Computed values

* HgAuSBr (Pmma): HSE06+D3 volume per atom 27.4 Å^3/atom
* KNbW2Se6 (P-62m): r²SCAN+rVV10 net magnetization 0.00 μB/atom
* K2OsO2Cl4 (I4/mmm): PBE volume per atom 25.6 Å^3/atom; vs experiment: volume 23.76 Å³/atom (diffraction)
* H-LaBO3 (P21/m): r²SCANh theoretical VBM–CBM gap 5.89 eV
* RbBiF4 (P4/mmm): r2SCAN bulk modulus B0 62 GPa
* ReRu (Pmma): anisotropic Eliashberg theory in PBEsol anisotropic Eliashberg Tc 1.8 K
* LuAcCl6 (P-6): HSE06 theoretical VBM–CBM gap 5.72 eV
* tolovkite (IrSbS): r²SCAN with spin-orbit coupling r2SCAN spin splitting at the valence band maximum 238 meV, conduction-band-edge spin splitting calculated with r²SCAN 72 meV, ΔE_valley (VBM, r2SCAN) 0.000 meV